First-principles data

When Ge4S3Se5 (C2, no. 5) is calculated with DFT-PBE (remark: doubtful), the hole conductivity effective mass (directional harmonic mean) is 1.679 m0.

We ran SevenNet-0 (machine-learned potential) on FeInO3 (R-3, no. 148) and found that its min. optical phonon freq. at Γ (imag. as negative) is 124.8 cm^-1.

We ran LDA+SOC on InGaSe2 (P-6m2) and found that its calculated lowest direct band-gap energy E_dir is 0.173 eV.

We ran optB88-vdW on fluorite-type CoSi2 (Fm-3m, no. 225) and found that its bulk modulus is 164 GPa. When CoSi2 (Fm-3m) is measured, the bulk modulus is 158 GPa (298 K, 660 Å film on Si(100), from fitted C11 and C12, Brillouin scattering).

We ran PBE0@PBE on an atomically thin sheet of GaTe (-0.5% biaxial strain in its plane) and found that its electron affinity (EA) is 2.83 eV.

When GaN8ScY6 (C2/m, no. 12) is calculated with r2SCAN+rVV10 (remark: doubtful: it includes the strain energy of another functional's geometry), the formation energy per atom is -1.82 eV/atom.

We ran DFT-PBE on CoCuAl (P3m1) and found that its average volume per atom is 12.5 Å3/atom.

We ran revTPSS on PtRhRu2 (P2/m, no. 10) (at 5 GPa) and found that its density of states N(E) averaged over approximately EF ± 0.2 eV is 1.149 states/eV per atom and its mean Fermi speed is 4.664 10⁵ m/s.

When O6Pb4Zr (R-3c, no. 167) is calculated with DFT-PBEsol, the calculated band gap is 1.49 eV.

When HfMoSe8V2 (Cmmm, no. 65) is calculated with hybrid DFT (HSE06), the calculated band gap is 0.00 eV.

We ran PBE+D3(BJ) on WNbS3Se (Cm) and found that its formation energy per atom is -0.96 eV/atom.

We ran DFT-PBEsol on CdMgNiO3 (Cmc2_1, no. 36) (on the lattice of MgCdZnO3) and found that its density of states N(E) averaged over approximately EF ± 0.4 eV is 0.335 states/eV per atom, its spin polarisation near the Fermi level is -89.74 % and its largest on-site spin moment is 1.526 μB.

We ran DFT-PBEsol on Ge3N8Si3 (P31c, no. 159) (+2% biaxial strain in the (0001) plane) and found that its me* is 0.35 m0.

When SSeW (P-6m2, no. 187) is calculated with HSE06@PBE, the calculated lowest direct band-gap energy E_dir is 2.077 eV. In experiments on SSeW (alloy, P63/mmc), the optical gap is 1.77 eV (1 layer, micro-photoluminescence peak).

When Y8O8STe3 (P4/mmm) (at 8 GPa) is calculated with PET-OMAD-S+D3(BJ) (machine-learned potential), the average volume per atom is 16.0 Å3/atom.

We ran DFT-PBEsol on O5PbW (I4mm, no. 107) (remark: doubtful) and found that its hole conductivity effective mass (directional harmonic mean) is 1.604 m0.

We ran DFT-PBEsol on O2Pb3Se (I4/mmm, no. 139) and found that its min. optical phonon freq. at Γ (imag. as negative) is -181.0 cm^-1.

When cotunnite-type BaI2 (+4.5% biaxial strain in the (001) plane) is calculated with MACE-MPA-0 (machine-learned potential) (remark: without LO-TO splitting), the highest Γ-point phonon frequency is 102 cm^-1.

We ran MACE-MPA-0+D3(BJ) (machine-learned potential) on SeZn (P6_3mc, no. 186) (on the lattice of ZnS) (remark: without LO-TO splitting) and found that its highest Γ-point phonon frequency is 283 cm^-1. Experimentally, unstrained SeZn (zinc blende, F-43m) has a highest zone-centre phonon of 205 cm⁻¹ (powder, 300 K, Raman scattering).

When SeSn2Te (R-3m, no. 166) (at 1.5 GPa) is calculated with PET-OMat-S (machine-learned potential), the average volume per atom is 29.2 Å3/atom.

We ran RPBE on anatase O2Ti (I4_1/amd, no. 141) and found that its average volume per atom is 12.0 Å3/atom. Measurements on it find a volume of 11.36 Å³/atom (diffraction).

We ran PBE0@PBE on cubic KO3Ta (-0.8% biaxial strain in the (001) plane) and found that its calculated lowest direct band-gap energy E_dir is 5.212 eV. Measurements on unstrained KO3Ta (Pm-3m) find a smallest direct gap of 4.35 eV (single crystal, spectroscopic ellipsometry).

We ran DFT-PBEsol on C7PbSi6 (R3m, no. 160) (-1.5% biaxial strain in the (0001) plane) and found that its lattice constant a is 3.115 Å, its unit-cell edge length c is 55.08 Å, its density ρ is 4.948 g cm⁻³, its average nearest-neighbor distance is 1.895 Å, its shortest Si–X distance (X in the first shell) is 1.829 Å and its largest Si–ligand distance in the first coordination shell is 1.905 Å.

When Mo2SeTe3 (P3m1) (+2.4% biaxial strain in the (0001) plane) is calculated with GW (G0W0@PBEsol), the calculated band gap is 0.65 eV.